Calculated properties

Crystal & Space group & Case & Method & Remark & Result & experiment \\
\hline
SiS2 & P21/c & Zn replacing Si (Zn_Si), 1 of 12 replaced & HISS & - & calculated widest gap near the Fermi level 3.153 eV; calculated gap between filled and empty levels 0.602 eV; net spin moment of the cell 2 μB; largest spin moment on one atom 0.399 μB & - \\
ordered Cd0.5Zn0.5O & I-42d & neutral Zn vacancy (V_Zn), 32-atom supercell & DFT-HSE06 & doubtful & calculated widest gap near the Fermi level 0.545 eV & - \\
2H β-GaSe & - & - & HSE06+D3(BJ) & - & calculated widest gap near the Fermi level 1.922 eV; calculated gap between filled and empty levels 1.922 eV & band gap 2.0 eV \\
CdCN2 & R-3m & Ni replacing Cd (Ni_Cd), 1 of 8 replaced & DFT-HSE06 & - & calculated widest gap near the Fermi level 3.327 eV; calculated gap between filled and empty levels 3.327 eV; net spin moment of the cell 2 μB; largest spin moment on one atom 1.708 μB & - \\
CsTlBr4 & P212121 & - & DFT-HSE06 & doubtful & calculated widest gap near the Fermi level 3.280 eV & - \\
Ca5MgS6 & C2/m & In substituting for Ca (site 1 of 3), 20% In & HSEsol & - & calculated widest gap near the Fermi level 1.595 eV; calculated gap between filled and empty levels 0.238 eV; net spin moment of the cell 1 μB; largest spin moment on one atom 0.349 μB & - \\
ordered Ga0.25Al1.75NP & Cm & neutral Ga-on-Al antisite (Ga_Al) (site 1 of 7), 48-atom supercell & PBEsol0 & - & calculated widest gap near the Fermi level 0.834 eV; calculated gap between filled and empty levels 0.834 eV & - \\
TlPS3 & Immm & neutral S vacancy (V_S) (2-fold site), 40-atom supercell & GW (G₀W₀@r²SCAN) & - & calculated widest gap near the Fermi level 3.346 eV; calculated gap between filled and empty levels 3.346 eV & - \\
FrNa2Cu3P2 & R-3m & Rb replacing Fr (Rb_Fr), 1 of 4 replaced & DFT-HSE06 & - & calculated widest gap near the Fermi level 1.193 eV; calculated gap between filled and empty levels 1.193 eV & - \\
Mg3Cd3STe5 & P3m1 & neutral Cd vacancy (V_Cd) (next to 4 Te), 48-atom supercell & DFT-HSE06 & - & calculated widest gap near the Fermi level 1.306 eV; calculated gap between filled and empty levels 0.000 eV & - \\
Y3Sc4N7 & R-3m & neutral Y vacancy (V_Y) (site 1 of 2), 42-atom supercell & DFT-HSE06 & doubtful: the moment doesn't fit the electron count, so bands are partly filled on this k-mesh & calculated widest gap near the Fermi level 0.882 eV; calculated gap between filled and empty levels 0.000 eV; net spin moment of the cell 1.5 μB; largest spin moment on one atom 0.434 μB & - \\
ordered Cd0.5Zn0.5S0.75Se0.25 & R3m & - & HISS & - & calculated widest gap near the Fermi level 2.634 eV; calculated gap between filled and empty levels 2.634 eV & - \\
clinopyroxene MgGeO3 & C2/c & Mo replacing Mg (Mo_Mg) (site 2 of 2), 8.33% Mo substitution & DFT-HSE06 & doubtful: the moment doesn't fit the electron count, so bands are partly filled on this k-mesh & calculated widest gap near the Fermi level 2.172 eV; calculated gap between filled and empty levels 0.000 eV; net spin moment of the cell 2.5 μB; largest spin moment on one atom 1.919 μB & undoped MgGeO3 (Pbca): optical gap 5.68 eV (polycrystal, 295 K, diffuse reflectance) \\
1T-HfSe2 & P-3m1 & Ni substituting for Hf, 1 in 18 & HISS & - & calculated widest gap near the Fermi level 1.001 eV; calculated gap between filled and empty levels 1.001 eV & undoped HfSe2 (P-3m1): band gap 1.1 eV \\
SrAuO2 & C2/m & S replacing O (S_O) (4-fold site), 1 of 12 replaced & DD-RSH-CAM & - & calculated widest gap near the Fermi level 3.380 eV; calculated gap between filled and empty levels 3.380 eV & - \\
CsCuZnSe2 & Cmme & neutral Cu interstitial, 30-atom cell & DFT (LDA) & - & calculated widest gap near the Fermi level 1.236 eV; calculated gap between filled and empty levels 0.000 eV & - \\
trirutile Ta2VO6 & - & - & DFT-r2SCAN & not the ground state & calculated widest gap near the Fermi level 0.321 eV; calculated gap between filled and empty levels 0.321 eV & - \\
Pb4S3Se & Pmmm & neutral S-on-Se antisite, 32-atom cell & GW (G₀W₀@r²SCAN) & - & calculated widest gap near the Fermi level 0.687 eV; calculated gap between filled and empty levels 0.687 eV & - \\
Cs2NbSeCl5 & I4mm & S replacing Se (S_Se), 1 of 4 replaced & DD-RSH-CAM & - & calculated widest gap near the Fermi level 4.148 eV; calculated gap between filled and empty levels 4.148 eV & - \\
ordered Mg0.125Cd0.75Zn0.125Se & I-4m2 & S replacing Se (S_Se) (next to 3 Cd and 1 Mg), 1 of 16 replaced & HISS & - & calculated widest gap near the Fermi level 2.231 eV; calculated gap between filled and empty levels 2.231 eV & - \\
La2LuScO6 & P-6m2 & F replacing O (F_O) (next to 3 Lu), 1 of 24 replaced & DD-r²SCANH & doubtful: the cell, or its vacuum, may be too small for this result & calculated widest gap near the Fermi level 3.031 eV; calculated gap between filled and empty levels 2.213 eV & - \\
Cd3ZnO4 & Cmmm & - & LC-ωPBE & - & calculated widest gap near the Fermi level 5.999 eV; calculated gap between filled and empty levels 5.999 eV & Cd3ZnO4 (alloy, Fm-3m): optical gap 2.8 eV \\
KHgC2N2I & Cmcm & neutral I vacancy (V_I), 28-atom supercell & r²SCAN+rVV10 & - & calculated widest gap near the Fermi level 2.683 eV; calculated gap between filled and empty levels 0.000 eV & - \\
SrAgVO4 & P21/m & - & BEEF-vdW & - & calculated widest gap near the Fermi level 2.583 eV; calculated gap between filled and empty levels 2.583 eV & - \\